With r²SCAN+rVV10, we obtain for Pb₂BiI in R-3m a cell volume per atom of 36.7 Å^3/atom.
Calculations on LiBa₃Pu₂O₉ in Cm with r2SCAN yield a cell volume per atom of 15.5 Å^3/atom.
With r2SCAN, we obtain for BiZrNbO₆ in P-31c a cell volume per atom of 13.8 Å^3/atom.
With r²SCAN+rVV10, we obtain for Cu₂HgSnTe₂S₂ in Fmm2 a cell volume per atom of 25.2 Å^3/atom.
Calculations on CaBi₂S₄ in R-3m with r²SCAN+rVV10 yield a cell volume per atom of 25.4 Å^3/atom.
Calculations on C₁₂H₁₄Cl₂N₂OS in P-1 with r²SCAN+rVV10 yield a cell volume per atom of 10.5 Å^3/atom.
With r²SCAN+U, we obtain for Ce2TiO5 in Pnma a cell volume per atom of 15.1 Å^3/atom.
With r²SCAN+rVV10, we obtain for Nb(O₂)F₅ in Imm2 a cell volume per atom of 15.1 Å^3/atom.
Calculations on Ru₄IrGa₅ in P4/mmm with r2SCAN yield a cell volume per atom of 13.5 Å^3/atom.
Calculations on Ba₆IrBi₂ in P2₁/c with r²SCAN+rVV10 yield a cell volume per atom of 45.1 Å^3/atom.
Calculations on Sr₂IrIn₈ in P4/mmm with r2SCAN yield a cell volume per atom of 25.7 Å^3/atom.
With r2SCAN, we obtain for SrNi2Al9 in I41/amd a cell volume per atom of 16.3 Å^3/atom.
With r²SCAN+rVV10, we obtain for Y₆BiSb₃Te₂ in C2/m a cell volume per atom of 29.6 Å^3/atom.
Calculations on ZnSbF₆ in R-3 with r2SCAN yield a cell volume per atom of 14.4 Å^3/atom.
With r2SCAN, we obtain for Y₂PdGe₂ in C2/m a cell volume per atom of 20.8 Å^3/atom.
With r2SCAN, we obtain for Ba4Sr3Zn in P4/mmm a cell volume per atom of 54.3 Å^3/atom.
Calculations on PtAg₆Au in P4/mmm with r2SCAN yield a cell volume per atom of 16.9 Å^3/atom.
Calculations on La₄IrSb in P2₁/m with r2SCAN yield a cell volume per atom of 32.8 Å^3/atom.
Calculations on Sc₃NiIr in Pmmn with r2SCAN yield a cell volume per atom of 18.4 Å^3/atom.
Calculations on CaThP₂ in R-3m with r²SCAN+rVV10 yield a cell volume per atom of 25.5 Å^3/atom.
Calculations on K(O₂)₄ in P1 with r²SCAN+rVV10 yield a cell volume per atom of 15.3 Å^3/atom.
Calculations on Ag(AsF6)F in Imma with r2SCAN yield a cell volume per atom of 15.3 Å^3/atom. When Ag(AsF6)F (Pnma) is measured, the volume is 14.36 Å³/atom (diffraction).
With r2SCAN, we obtain for Zr2TiN3 in I4/mmm a cell volume per atom of 11.3 Å^3/atom.
With r2SCAN, we obtain for Cu₄ZnFeGe₂S₈ in Amm2 a cell volume per atom of 18.5 Å^3/atom.
Calculations on Ta3V3Sb2 in R32 with r2SCAN yield a cell volume per atom of 16.6 Å^3/atom.
With r²SCAN+U+rVV10, we obtain for CuFe₂Cl₈ in C2/m a cell volume per atom of 24.7 Å^3/atom.
With r²SCAN+rVV10, we obtain for C₂₂H₁₈Br₂N₂O₈ in C2/m a cell volume per atom of 10.1 Å^3/atom.
Calculations on C₁₆H₁₂O₁₁U in P-1 with r²SCAN+rVV10 yield a cell volume per atom of 10.5 Å^3/atom. When it is measured, the volume is 11.10 Å³/atom (296 K, diffraction).
Calculations on Sc₄AsSeS₂ in P2/m with r2SCAN yield a cell volume per atom of 19.0 Å^3/atom.
With r2SCAN, we obtain for FeRhPt₂ in I4/mmm a cell volume per atom of 14.4 Å^3/atom.
With r2SCAN, we obtain for Ca3Pt3Al8 in C2/m a cell volume per atom of 18.6 Å^3/atom.
With r2SCAN, we obtain for Ca₂Rh₃Si in R-3m a cell volume per atom of 17.1 Å^3/atom.